cubic perovskite KMnF3 in Pm-3m by LDA+U → largest spin moment on one atom 4.616 μB; vs lab value: ordered moment 5.1 μB (perovskite, for Mn, neutron diffraction)
Gd-Pt-Bi compound GdPtBi in #131 by LDA (VWN) → largest spin moment on one atom 6.937 μB; vs lab value: GdPtBi (half-Heusler (MgAgAs type), F-43m): ordered moment 7.6 μB (for Gd, 0 K, neutron powder diffraction)
MgCu3O4 in P-43m, at 4 GPa by PBE → largest spin moment on one atom 0.535 μB
NiSnO3 (nickel(II) stannate) in #161 by PBEsol → largest spin moment on one atom 1.387 μB
LiCrPBr in #156, +4.5% biaxial strain in the (0001) plane by PBEsol → largest spin moment on one atom 2.992 μB, energy relative to the unstrained cell 25.41 meV/atom, mean in-plane stress, positive in tension 5.008 GPa
ErSi2 in P6/mmm, -1% biaxial strain in the (0001) plane by PBEsol → largest spin moment on one atom 2.364 μB, mean in-plane stress, positive in tension -1.488 GPa
europium platinum carbide Eu3Pt7C2 in #166 by PBE+U → largest spin moment on one atom 6.740 μB
K2Co3PdO6 in C2/m by r2SCAN → largest spin moment on one atom 2.580 μB